DFT results

| Formula | Symmetry | System | Method | Calculated smallest direct gap [eV] | measured |
|---|---|---|---|---|---|
| zincblende boron monophosphide | - | +2.4% biaxial strain in the (001) plane | PBE0 | 4.651 | BP (F-43m): smallest direct gap = 4.25 eV (film, photo- and electroreflectance) |
| MgZn2S3 | P3m1 | - | GW (G0W0 from PBE) | 3.639 | - |
| GaAlN2 | R-3m | +0.8% uniaxial strain along [0001] | DFT (LDA) | 2.648 | - |
| Ga2AlP3 | P3m1 | - | GW (G0W0 from PBE) | 2.775 | - |
| cubic cadmium monosulfide | F-43m | -3.6% biaxial strain in the (001) plane, other dimensions held | GW (G0W0 from PBE) | 2.075 | unstrained CdS (sphalerite, F-43m): band gap = 2.42 eV (298 K) |
| calcium difluoride | Fm-3m | -1% biaxial strain in the (001) plane | GW (G0W0 from PBE) | 10.95 | unstrained CaF2 (Fm-3m): smallest direct gap = 12.1 eV (far-UV reflectance) |
| rocksalt strontium monoselenide | - | -3.6% biaxial strain in the (001) plane | GW (G0W0 from PBE) | 3.882 | unstrained SrSe (NaCl structure, Fm-3m): smallest direct gap = 4.47 eV (2 K, at X) |
| MgZnO2 | P-4m2 | -1.6% biaxial strain in the (100) plane | DFT-PBE | 1.894 | MgZnO2 (alloy, P63mc): band gap = 4.5 eV (film) |